Simulation summary

Ca1 O6 Sc2 Zr1 (space group R32) / vdW-DF-cx (remark: doubtful: it includes the strain energy of another functional's geometry) / formation energy -3.62 eV/atom
ZrSi2CGe2 (space group Imm2) / GGA-PBEsol / formation energy 0.09 eV/atom
Ni2 Pb1 V1 (space group Fm3̄m) / PET-OMat-S (machine-learned potential) / formation energy 0.22 eV/atom
C3 Hf1 Ta1 V1 (space group P3̄m1), P3̄m1 chemical order, 17% hetero-pairs / PET-OMAD-S (machine-learned potential) / formation energy -0.72 eV/atom
ordered MoS₁.₅Te₀.₅ (space group Imm2) / LDA (remark: doubtful: it includes the strain energy of another functional's geometry) / formation energy -0.85 eV/atom
HfGeSi2O8 (space group Cmm2) / MACE-MPA-0 (machine-learned potential) / formation energy -2.66 eV/atom
GaTe, sheet / GGA-PBEsol / formation energy -0.29 eV/atom
Ge2 Ni3 Pd1 Si2 (space group Pm) / LAK (remark: doubtful: it includes the strain energy of another functional's geometry) / formation energy -0.19 eV/atom
WReSe4 (space group P21/m) / rev-vdW-DF2 / formation energy -0.36 eV/atom
ZrSi (space group P63/mmc) / PET-MAD-S 1.6 (machine-learned potential) / formation energy -0.28 eV/atom; vs measured: ZrSi (orthorhombic): formation enthalpy = -35.4 kcal/mol
Bi1 Li1 O6 Zr2 (space group P4/mmm) / GGA-PBE / formation energy -2.43 eV/atom
Ga1 N4 Ti3 (space group P3m1) / SevenNet-l3i5 (machine-learned potential) / formation energy -1.17 eV/atom
CsNa5S6 (space group Amm2) / GGA-PBE (remark: doubtful: it includes the strain energy of another functional's geometry) / formation energy -0.77 eV/atom
cesium dichloroiodide (space group R3̄m) / GGA-PBEsol / formation energy -1.27 eV/atom; vs measured: formation enthalpy = -511 kJ/mol (powder, reaction calorimetry with aqueous silver nitrate)
Ga4Sn3Pb (space group I-42m) / r²SCAN / formation energy 0.17 eV/atom
platinum monogermanide (space group P3̄m1) / SCAN (remark: doubtful: it relaxed to a cell whose proportions differ from the given one's by over 8%) / formation energy -0.28 eV/atom; vs measured: PtGe (Pnma): formation enthalpy = -90.79 kJ/mol (direct synthesis calorimetry)
Cs2AuTlI6 (space group P4/mmm) / GGA-PBEsol (remark: doubtful: it includes the strain energy of another functional's geometry) / formation energy -0.95 eV/atom
Ge1 In1 (space group I4̄m2) / MACE-MPA-0 (machine-learned potential) / formation energy 0.18 eV/atom
Cl3 Co2 N3 Sc2 (space group P6̄m2) / r²SCAN (remark: not the ground state; doubtful: it includes the strain energy of another functional's geometry) / formation energy -0.81 eV/atom
wurtzite GaSb (space group P63mc) / LDA / formation energy -0.14 eV/atom; vs measured: GaSb (zincblende, F-43m): formation enthalpy = -43.9 kJ/mol (300 K)
PdCuIr4 (space group P4/mmm) / GGA-PBE / formation energy 0.74 eV/atom
Bi1 S3 Sb1 (space group C2/m) / LDA / formation energy -0.42 eV/atom
Fe1 La1 O6 Ru2 (space group R3) / r²SCAN (remark: doubtful: it includes the strain energy of another functional's geometry) / formation energy -1.77 eV/atom
cubic strontium hafnate (space group Pm3̄m) / GGA-PBEsol / formation energy -3.45 eV/atom; vs measured: SrHfO3 (Pnma): formation enthalpy = -426.26 kcal/mol (298 K)
Au1 Ge2 Ir1 (space group Pmn2₁) / r²SCAN (remark: doubtful: it includes the strain energy of another functional's geometry) / formation energy -0.08 eV/atom
ordered Zr₁.₅Ti₁.₅C₂ (space group P3m1) / GGA-PBE (remark: doubtful: it includes the strain energy of another functional's geometry) / formation energy -0.70 eV/atom
CsRbH2 (space group P4/mmm) / r²SCAN / formation energy -0.25 eV/atom
Ca2 Ge1 Mn1 O5 (space group Cm) / PBE+U / formation energy -2.68 eV/atom
N8 Si3 Zr3 (space group R3) / GGA-PBE (remark: doubtful: it includes the strain energy of another functional's geometry) / formation energy -1.25 eV/atom
Ga1 Nb6 Pb1 (space group Pm3̄) / MACE-MPA-0 (machine-learned potential) / formation energy -0.05 eV/atom
V3CrO8 (space group Cmmm) / GGA-PBEsol / formation energy -2.33 eV/atom
Ni4GeSi (space group P-6) / GGA-PBEsol / formation energy -0.49 eV/atom